Simulation summary

Compound & Space group & System & Theory & Remark & Result & expt. \\
\hline
Be5Zn & P6/mmm & - & PET-OMAD-S (machine-learned potential) & - & volume 9 Å³ per atom & - \\
LaYO3 & P3m1 & - & DFT-PBEsol & without LO-TO splitting & top optical phonon 492 cm⁻¹ & - \\
VSnS3Se & P3m1 & [11-20], [1-100] shear strain component = +1.2% & PBE+D3(BJ) & - & net moment 0.2 μB per atom & - \\
Ca2FeSnO6 & P4/mmm & - & DFT-PBEsol & - & density 4.933 g/cm³; mean distance to the nearest neighbour 2.038 Å; lattice constant a 3.913 Å; lattice constant c 7.710 Å; mean distance from the Ca site to its 12 nearest neighbours 2.757 Å & - \\
TlBiMo2O6 & Pmm2 & (100)-plane biaxial strain: -3% & rev-vdW-DF2 & - & volume 13 Å³ per atom & - \\
La2MoFeSi2 & P-4m2 & - & SevenNet-0 (machine-learned potential) & - & energy of formation -0.6 eV per atom & - \\
SnSeN2S & I-4m2 & +2% uniaxial strain along [110], other dimensions held & PET-MAD-S 1.6 (machine-learned potential) & - & energy relative to the unstrained cell 3.320 meV/atom; uniaxial stress, positive in tension 3.515 GPa & - \\
Ni3Sb & P6_3/mmc & - & DFT (r2SCAN) & - & volume 13 Å³ per atom & Ni3Sb (Pmmn): volume 13.02 Å³/atom (diffraction) \\
orthorhombic PVO4 & Cmcm & FM spin arrangement & DFT-PBEsol & - & net moment 0.3 μB per atom & - \\
VSn2S6 & P-3m1 & at a pressure of 3 GPa & HSEsol & - & calculated band gap 0.0 eV & - \\
ordered Zr0.5Ti0.5V2Si6 & P2 & - & MACE-MPA-0 (machine-learned potential) & - & volume 13 Å³ per atom & - \\
ScInGaAlO6 & R3 & +1.5% biaxial strain in the (0001) plane & GLLB-SC & - & calculated smallest direct gap 5.343 eV & - \\
NbTi3Si2Ge2 & Pmmm & uniaxial strain ε = +2.25% along [010] & DFT-PBEsol & - & volume 15 Å³ per atom & - \\
LaRh2B2C & I4/mmm & on the lattice of LaNi2B2C & DFT-PBEsol & - & density of states within about 0.2 eV of the Fermi level 0.346 states/eV per atom & - \\
BaLaCo2O6 & P4/mmm & treated as non-magnetic & DFT (r2SCAN) & - & density of states within about 0.2 eV of the Fermi level 0.736 states/eV per atom & - \\
ordered Hf0.2Ti0.8N & R-3m & (0001)-plane biaxial strain: -2% & DFT-PBEsol & - & volume 9 Å³ per atom & - \\